β-glycine (C2H5O2N) (P21): theory against experiment

Volume
- experiment: 7.78 Å³/atom (150 K, diffraction)
- experiment: 7.89 Å³/atom (290 K, diffraction)
- calculated, r²SCAN+rVV10: 7.43 Å³/atom

Formation energy
- experiment: -528.1 kJ/mol, or -0.5473 eV/atom (formation enthalpy, 298.15 K, Active Thermochemical Tables evaluation)
- calculated, r²SCAN+rVV10: -0.636 eV/atom